AM05 run on Pt (Fm-3m) finished: average DOS within approximately ±0.2 eV of the Fermi level = 1.750 states/eV per atom, average v_F = 4.408 10⁵ m/s, G_VRH = 67.15 GPa, Hill-averaged Young's modulus = 187.2 GPa, second-order elastic constant C11 = 364.7 GPa, second-order elastic constant C12 = 257.4 GPa [experimental value: shear modulus 61 GPa (fcc, commercial purity), Young's modulus 167 GPa (293 K), C11 347 GPa (cubic, single crystal, 298 K), C12 250.7 GPa (single crystal, 300 K)]
DFT-PBE run on ScBiSb2Se2Te4, isolated sheet finished: calculated E_g (direct) = 1.027 eV
DFT-r2SCAN run on La3YO6 (Pm), -0.5% biaxial strain in the (001) plane finished: length of lattice vector a = 6.016 angstrom, unit cell dimension b = 3.859 angstrom, length of lattice vector c = 6.734 angstrom, volumetric mass density = 6.392 g/cm³, average nearest-neighbor distance = 2.348 angstrom, shortest Y nearest-neighbour distance = 2.241 angstrom
DFT-PBE run on BaTiO3 (Amm2) finished: formation energy per atom = -3.10 eV atom⁻¹ [experimental value: BaTiO3 (tetragonal, P4mm): formation enthalpy -1641 kJ/mol]
DFT (LDA) run on Sr2TiMnO6 (Fm-3m), +5.4% shear strain between [001] and [110] (remark: doubtful) finished: directionally averaged hole effective mass (harmonic mean) = 2.679 m_e
DFT-PBEsol run on Fe5B2P (I4/mcm), +1.5% biaxial strain in the (001) plane finished: volume per atom = 9.4 Å3/atom [experimental value: unstrained Fe5B2P (I4/mcm): volume 9.70 Å³/atom (diffraction)]
PET-OMat-S (machine-learned potential) run on cubic TiH2, at 9 GPa finished: volume per atom = 6.8 Å3/atom [experimental value: TiH2 (Fm-3m) at ambient pressure: volume 7.25 Å³/atom (diffraction)]
rev-vdW-DF2 run on ordered Ga0.5Al0.5N (R-3m) (remark: without LO-TO splitting) finished: ω_max(Γ) = 670 cm-1
DFT-r2SCAN run on SrAl2TiO6 (R32) finished: volume per atom = 10.1 Å3/atom
SevenNet-l3i5 (machine-learned potential) run on ordered Sc0.5Al0.5N (P3m1) finished: formation energy per atom = -1.47 eV atom⁻¹
rigid-ion Morse (force field) run on Si2GeO6 (C2), -0.75% uniaxial strain along [100] finished: volume per atom = 13.7 Å3/atom
DFT-PBE run on TaCoTi (P3m1) finished: formation energy per atom = 0.05 eV atom⁻¹
DFT-PBE run on SnSSe, isolated sheet finished: calculated E_gap = 0.97 eV
rev-vdW-DF2 run on Sr2TiSnO6 (P4/m), -1.5% biaxial strain in the (110) plane finished: calculated E_gap = 2.41 eV
DFT-PBEsol run on AlSb (Pmmn), -0.8% biaxial strain in the (100) plane finished: calculated E_gap = 0.00 eV [experimental value: unstrained AlSb (phase not stated): band gap 1.6 eV (indirect, conduction minimum near X)]
rSCAN run on InScO3 (C2/m) finished: directionally averaged hole effective mass (harmonic mean) = 2.729 m_e